Calculated properties

With EAM (force field), we obtain for Al2 Fe7 in P-3m1 an average volume per atom of 12.4 A^3/atom.

With HSE06 hybrid DFT, we obtain for α-BaZrP2O8 in C2/m a mass per unit volume of 3.814 g/cc, an average nearest-neighbor distance ⟨dNN⟩ of 1.679 Å, an a-axis lattice constant of 8.658 Å, a cell length b of 5.320 Å, a length of lattice vector c of 7.920 Å and an interaxial angle β in the conventional cell of 92.75 °. When it is measured, a = 8.563, b = 5.308, c = 7.896 Å (298 K, powder X-ray diffraction, on the paper's own axes).

With HSE06+D3(BJ), we obtain for Au1 Gd1 S1 Te1 in R-3m a maximum local spin moment of 7.043 μB.

With r2SCAN meta-GGA, we obtain for Al2 Au1 Nb1 in P4/mmm an a-axis lattice constant of 4.139 Å, a length of lattice vector c of 3.757 Å, a mass per unit volume of 8.869 g/cc, an average nearest-neighbor distance ⟨dNN⟩ of 2.795 Å, a d_min(Al–first shell) of 2.795 Å and a first-shell Al bond distance (max.) of 2.927 Å.